Simulation summary

HISS+SOC gives a (100)-oriented surface of Rh2In2Sn intermetallic [No. 127] (thickness t = 3.5 Å) (remark: doubtful: it includes the strain energy of another functional's geometry) an E_surf of 1.40 J m⁻².
LDA gives the (11-20) surface of Pb4SnS4Te [R3m] (4.2 Å film) a valence band maximum below the vacuum level of 4.68 eV.
AM05 predicts that neutral V(Au) in PtAuBi6 intermetallic [No. 12] (relative to the pure elements, supercell of 32 atoms) (remark: doubtful: it includes the strain energy of another functional's geometry) has a defect formation enthalpy ΔHf of 0.62 eV.
r²SCAN predicts that Ga3Al3PSb5 [Pmm2] has a unit-cell parameter a of 4.273 Å, a lattice parameter b of 4.278 Å and a c-axis length of 18.12 Å.
r²SCAN+D3(BJ) predicts that Sb(S) in IrSF [No. 160] (1 of 16 replaced) has a unit-cell parameter a of 3.365 Å, a c-axis length of 14.65 Å, an average bond length at the dopant site (3 nearest neighbors) of 2.528 Å and a ΔV_atom/V_atom of 1.011 %.
HISS predicts that MgLaNO (100) [No. 29] (thickness t = 5.7 Å) has a theoretical bandgap of 2.77 eV.
PET-OMat-S (machine-learned potential) gives Mn2PtNi6 intermetallic [No. 12] a compression modulus of 181 GPa.
HSE12 gives neutral In(Ag) in silver indium nickel fluoride (Ag2InNiF8) [No. 10] (periodic cell with 24 atoms) a net magnetic moment of the simulation cell (spin only) of 4 Bohr magnetons and a maximum atom-resolved spin moment of 1.830 Bohr magnetons.
optB88-vdW predicts that neutral V(Ru) in RuCu2Al3 intermetallic [No. 123] (relative to the pure elements, supercell of 24 atoms) (remark: doubtful: it includes the strain energy of another functional's geometry) has a defect formation enthalpy ΔHf of 1.66 eV.
r²SCAN predicts that a (110)-oriented surface of RhBi4 intermetallic [No. 125] (thickness t = 19.9 Å) has a WF of 3.99 eV.
r²SCAN+rVV10 predicts that potassium tetrachloridoferrate(III) [No. 14] (remark: doubtful) has an electron effective mass m* of 8.49 m_e.
r²SCAN gives the (100) surface of Mg2Zn3S5 [I-4m2] (5.8 Å film) an E_surf of 0.63 J m⁻².
GGA-PBEsol gives Fe9PtNi2 intermetallic [No. 123] a unit-cell parameter a of 3.893 Å and a c-axis length of 9.160 Å.
HSE gives the (101) surface of LaTaO4 [I41/a] (14.6 Å film) (remark: doubtful: it includes the strain energy of another functional's geometry) an E_surf of 0.95 J m⁻².
MACE-MPA-0 (machine-learned potential) predicts that Y3PdAl5 [P-62m] has an average volume per atom of 20.9 Å³ per atom.
r²SCAN predicts that a neutral In-on-As antisite (next to 2 Al and 2 In) in In3AlAs4 [P-4m2] (32-atom cell) has a mean outward relaxation of the nearest neighbours around the defect of 0.149 Å and a largest displacement of a host atom of 0.206 Å.
HSE12s gives a (10-10)-oriented surface of hafnium tantalum nitride (HfTaN2) [No. 164] (thickness t = 7.7 Å) an average DOS within approximately ±0.2 eV of the Fermi level of 0.448 states/eV per atom.
HSE predicts that Ca(Sr) (6-fold site) in palmierite-type strontium orthovanadate (1 of 12 replaced) (remark: doubtful: it includes the strain energy of another functional's geometry) has a substitutional energy of 0.35 eV.
HSE06@PBE predicts that ordered Rb1.5K0.5SnI6 [No. 1] has a theoretical bandgap of 1.43 eV.
PBEsol+DMFT predicts that Pt2NiCu4 intermetallic [No. 12] has a largest screened d-shell local moment in the paramagnetic phase of 0.381 Bohr magnetons, a largest instantaneous d-electron local moment of 1.046 Bohr magnetons and a m*/m_band of 1.720.
GGA-PBEsol gives P(O) (2-fold site) in Al5N3O3 [No. 25] (1 of 12 replaced) a net magnetic moment of the simulation cell (spin only) of 1 Bohr magnetons and a maximum atom-resolved spin moment of 0.404 Bohr magnetons.
GGA-PBEsol gives Ru2Rh3Pt4 intermetallic [No. 12] an average DOS within approximately ±0.2 eV of the Fermi level of 1.223 states/eV per atom, a VRH shear modulus G of 150.7 GPa, a polycrystalline Young's modulus (Hill) of 387.3 GPa, a ν_VRH of 0.285, a longitudinal sound speed in the polycrystalline material of 5.453 km s⁻¹ and an isotropic aggregate VS of 2.989 km s⁻¹.
r²SCAN predicts that neutral V(Al) (site 2 of 4) in Al2BP3 [No. 8] (periodic cell with 72 atoms) has a mean outward relaxation of the nearest neighbours around the defect of -0.217 Å and a largest displacement of a host atom of 0.779 Å.
HSEsol gives a film, in (110) orientation, of dialuminum triselenide (roughly 7 Å in thickness, outermost Se sites occupied by Te) an E_vac − E_CBM of 3.65 eV.
GGA-PBEsol gives the (010) surface of Si5CGe4 [Cm] (7.5 Å film) a WF of 4.47 eV.
HSE12+SOC predicts that a film, in (100) orientation, of silver aluminium oxide (roughly 11 Å in thickness, outermost Ag sites occupied by Cu) has a theoretical direct band gap of 2.228 eV.
HSE06+D3 gives ZrSSe [No. 8] a theoretical bandgap of 1.26 eV. As measured, ZrSSe (alloy, P-3m1) has a band gap of 1.32 eV (optical absorption).
r²SCAN predicts that ordered Cs0.5Rb1.5CdPb [No. 6] has an enthalpy of formation of -0.27 eV per atom.
MACE-MPA-0 (machine-learned potential) gives a (010)-oriented surface of cobalt chromium arsenide (CoCrAs2) [No. 31] (thickness t = 10.7 Å) an E_surf of 1.50 J m⁻².
r²SCAN predicts that a neutral Cr vacancy in Ti3CrN4 [R-3m] (32-atom cell, from the pure elements) has a defect formation enthalpy ΔHf of 1.45 eV.
evGW@r²SCAN gives dimagnesium tricarbide [No. 58] a theoretical largest spacing between adjacent energy levels near the Fermi level of 3.246 eV and a theoretical occupied-unoccupied gap of 3.246 eV.
r²SCAN predicts that neutral V(Pd) (4-fold site) in lanthanum palladium titanium germanide (La2Pd3TiGe4) [No. 115] (periodic cell with 30 atoms) has an average DOS within approximately ±0.4 eV of the Fermi level of 0.485 states/eV per atom.